Computed values

La2Cd17 in R-3m; r²SCAN; volume 23 Å³ per atom; vs expt.: La2Cd17 (P63/mmc): volume = 22.81 Å³/atom (diffraction)
TaNb₂Sn in Ama2; r²SCAN; volume 19 Å³ per atom
LiTaIrIn in F-43m; r²SCAN; volume 16 Å³ per atom
Sc₂Te₃ in C2/m; optB86b-vdW; volume 29 Å³ per atom; vs expt.: Sc2Te3 (Fddd): volume = 29.41 Å³/atom (298 K, diffraction)